Simulation summary

ScYAl2As4 [I4/mmm, No. 139] | DFT (PBEsol) | volume: 20.5 Å³ per atom
cubic BTO [Pm-3m, No. 221] | DFT (PBE) | volume: 13.0 Å³ per atom; vs expt.: volume = 12.87 Å³/atom (diffraction)